[PET-OMat-S+D3(BJ) (machine-learned potential)] Na4Se5S [Cm]: volume = 23.2 Å³/atom
[EAM (force field)] tetragonal TiAu₄ [No. 87]: volume = 17.4 Å³/atom
[PBEsol] tetragonal Cu₂TlSe₂ [No. 139]: volume = 20.0 Å³/atom
[SevenNet-0+D3(BJ) (machine-learned potential)] tetragonal Ti₂SnSiO₈ [No. 119]: volume = 10.9 Å³/atom
[PBEsol] triclinic Sn₂SiGeO₈ [No. 1]: volume = 14.5 Å³/atom
[PBEsol] LiAuCuIn [F-43m]: volume = 15.2 Å³/atom
[PET-OMat-S (machine-learned potential)] orthorhombic ordered PdGe₀.₅Si₀.₅ [No. 31]: volume = 15.8 Å³/atom
[PET-OMat-S (machine-learned potential)] tetragonal Zr₂TiN₃ [No. 139]: volume = 11.4 Å³/atom
[PET-OMat-S (machine-learned potential)] tetragonal TiNbC₂ [No. 123]: volume = 10.9 Å³/atom
[PBE] rhombohedral NiCoSi₄ [No. 166]: volume = 13.0 Å³/atom
[PBEsol] orthorhombic Cs₂Pd₂PtS₄ [No. 69]: volume = 26.1 Å³/atom
[MACE-MPA-0+D3(BJ) (machine-learned potential)] monoclinic BiSb₃Se₂Te₄ [No. 8]: volume = 30.5 Å³/atom
[PBEsol] rhombohedral ScTaC₂ [No. 166]: volume = 11.4 Å³/atom
[PBE] cubic ScF₃ [No. 221]: volume = 16.8 Å³/atom; vs observed: volume 16.15 Å³/atom (300 K, diffraction)
[SevenNet-0 (machine-learned potential)] monoclinic Ti₂CuAl₃ [No. 8]: volume = 15.3 Å³/atom
[GFN1-xTB (tight binding)] cubic Zr₂CuSe₄ [No. 227]: volume = 23.3 Å³/atom